Simulation summary

PBE gives WGeSi (I4mm) a C13 of 93.78 GPa, a C33 of 418.1 GPa and a C44 of 164.7 GPa.
r2SCAN+rVV10 gives the (001) surface plane of karrooite (MgTi2O5) (Cmcm) (film 5.1 angstroms in thickness) (remark: doubtful: it includes the strain energy of another functional's geometry) an E_surf of 1.6 J/m2.
LDA gives a neutral sulfur vacancy defect (site 2 of 3) in Zr2S3Se (P3m1) (supercell size: 24 atoms) (remark: doubtful) a density of electronic states g(E) within roughly 0.4 eV on either side of the Fermi level of 0.392 states/eV per atom.
MACE-MPA-0 (machine-learned potential) predicts that TaVC(11-20) surface (P3m1) (film 7.5 angstroms in thickness) has an E_surf of 3.0 J/m2.
rev-vdW-DF2 predicts that an indium atom occupying a tin lattice site (site 1 of 4) in Sn4Ge2SeTe5 (P3m1) (1-in-12 replacement) (remark: doubtful) has a total magnetic moment per cell of 0.334 Bohr magnetons and a maximum local spin moment of 0.052 Bohr magnetons.
revPBE+D3(BJ) predicts that In3GaTeSe3 (P3m1) has a calculated largest gap near EF of 0.233 eV and a calculated gap between the highest occupied and lowest unoccupied levels of 0.233 eV.
PBEsol gives CoNiB (Fmmm) a maximum local spin moment of 0.584 Bohr magnetons.
In experiments on TiO2 (P42/mnm), the ionisation energy is 8.2 eV ((110) face). r2SCAN predicts that the (100) surface plane of rutile (TiO2) (film 11.5 angstroms in thickness) has a VBM depth below vacuum of 8.0 eV.
PET-MAD-S 1.6 (machine-learned potential) gives a neutral hafnium-on-zirconium antisite in HfZrCN (R-3m) (32-atom cell, chemical potentials of the pure elements) an E_f of 0.0 eV.
optB88-vdW predicts that a neutral nickel vacancy defect (site 1 of 2) in orthorhombic Ni2Si (24-atom supercell, Si-rich conditions) has an E_f of 0.4 eV.
PBEsol predicts that a gallium atom occupying a silicon lattice site in Na2CdSiO4 (C2221) (1-in-4 replacement) has a total magnetic moment per cell of 1 Bohr magnetons and a maximum local spin moment of 0.129 Bohr magnetons.
PET-OMAD-S (machine-learned potential) predicts that the (10-10) surface of Mg2SnZn3S3Se3 (P31m) (12.1 Å film) has an E_surf of 0.3 J/m2.
r2SCAN gives a neutral zirconium vacancy defect in ZrTi4N5 (R-3m) (supercell size: 40 atoms) a density of electronic states g(E) within roughly 0.4 eV on either side of the Fermi level of 0.365 states/eV per atom.
PBE+D3(BJ) gives TbLaTe6 (Amm2) (remark: not the ground state) a net magnetic moment μ of 0.8 Bohr magnetons per atom.
PW91 gives Hf5NbC6(010) surface (C2/m) (film 4.9 angstroms in thickness) a density of electronic states g(E) within roughly 0.2 eV on either side of the Fermi level of 0.489 states/eV per atom.
PBEsol predicts that a titanium atom occupying an iron lattice site (site 2 of 2) in LaBiFe2O6 (R3) (25% Ti doping) has an a-axis lattice constant of 5.510 Å, a lattice constant c of 13.41 Å, a ⟨dNN⟩ (dopant site, 6-fold coordination) of 1.957 Å and a relative change in volume per atom of 3.843 %.
PBEsol gives Pd2GeSi(100) surface (Pmn21) (film 8.7 angstroms in thickness) a workfunction of 4.7 eV.
PET-OMat-S (machine-learned potential) predicts that a neutral cesium-on-rubidium antisite in CsRb3H4 (Pm-3m) (32-atom cell, chemical potentials of the pure elements) has an E_f of 0.0 eV.
Experiment gives Mo2SeS3 (alloy, P63/mmc) an optical gap of 1.79 eV (1 layer, photoluminescence). PBE predicts that Mo2SeS3 (Cm) has a calculated band gap Eg of 0.8 eV.
PBEsol gives a neutral titanium-on-magnesium antisite in MgTiCo6C2 (P4/mmm) (supercell size: 40 atoms) a density of electronic states g(E) within roughly 0.4 eV on either side of the Fermi level of 0.610 states/eV per atom.
HSE06@PBE predicts that GeBi2Sb2Te7 (P3m1) has a calculated largest gap near EF of 0.464 eV and a calculated gap between the highest occupied and lowest unoccupied levels of 0.464 eV.
PET-OMat-S (machine-learned potential) gives Mn9InGa2 (P-62m) a cell volume per atom of 13 Å³ per atom.
LDA gives a sheet of alpha-GeSe (Pnma) (3 layers) (remark: doubtful) a cleaving energy of 0.4 J/m2.
rVV10 gives a sheet of AlGa2N3 (Fmm2) (2 layers) a cleaving energy of 0.2 J/m2.